{"formula": "rhombohedral Ag3 As1 O4", "sg": "R3c", "xc": "PBEsol", "ΔEf [eV per atom]": -0.61, "experimental value": "Ag3 As1 O4 (P-43n): formation enthalpy -634 kJ/mol (at 298 K)"}
{"formula": "tetragonal La1 Si1 Sn2 Zn1", "sg": "I4mm", "xc": "PBEsol", "ΔEf [eV per atom]": -0.30}
{"formula": "orthorhombic Cs1 Mg1 Se3 Y1", "sg": "Cmcm", "xc": "r²SCAN", "ΔEf [eV per atom]": -1.85}
{"formula": "orthorhombic ordered Ga0.25Al0.75As", "sg": "Pmm2", "xc": "PBEsol", "ΔEf [eV per atom]": -0.40}
{"formula": "monoclinic Ba2 H1 N2", "sg": "C2/c", "xc": "r²SCAN", "ΔEf [eV per atom]": -0.68}
{"formula": "rhombohedral As3 Ga7 P2 Sb2", "sg": "R3m", "xc": "PBEsol", "ΔEf [eV per atom]": -0.24}
{"formula": "hexagonal Ge1 Na1 Sb1", "sg": "P63mc", "xc": "HSE06", "ΔEf [eV per atom]": -0.22}
{"formula": "hexagonal Cu3 Ge2 Si1 Ti3", "sg": "P-62m", "xc": "HSE06", "ΔEf [eV per atom]": -0.46}
{"formula": "Y2PtPd", "sg": "Fm-3m", "xc": "HSE06", "remark": "doubtful: it includes the strain energy of another functional's geometry", "ΔEf [eV per atom]": -1.20}
{"formula": "monoclinic Ba1 S1 Se2", "sg": "Cc", "xc": "LDA", "remark": "doubtful: it relaxed to a cell whose proportions differ from the given one's by over 8%", "ΔEf [eV per atom]": -1.11}
{"formula": "rhombohedral Se1 Te6 Zn7", "sg": "R3m", "xc": "mBEEF", "remark": "doubtful: it includes the strain energy of another functional's geometry", "ΔEf [eV per atom]": -0.54}
{"formula": "CdLaPt2Al2", "sg": "P-3m1", "xc": "SevenNet-l3i5 (machine-learned potential)", "ΔEf [eV per atom]": -0.87}
{"formula": "cubic O4 Sr1 Y2", "sg": "Fd-3m", "xc": "r2SCAN+rVV10", "ΔEf [eV per atom]": -3.66}
{"formula": "monoclinic Hg4 Pb1 Se2 Te3", "sg": "C2/m", "xc": "PBEsol+D3(BJ)", "remark": "doubtful: it includes the strain energy of another functional's geometry", "ΔEf [eV per atom]": -0.10}
{"formula": "triclinic Ag2 As5 Ge2 P1 Si2", "sg": "P1", "xc": "optB86b-vdW", "remark": "doubtful: it includes the strain energy of another functional's geometry", "ΔEf [eV per atom]": 0.06}
{"formula": "monoclinic Hf1 O2", "sg": "C2/m", "xc": "r2SCAN+D3(BJ)-ATM", "remark": "doubtful: it includes the strain energy of another functional's geometry", "ΔEf [eV per atom]": -3.70, "experimental value": "Hf1 O2 (monoclinic, P21/c): formation enthalpy -3.9547 eV/atom (298 K)"}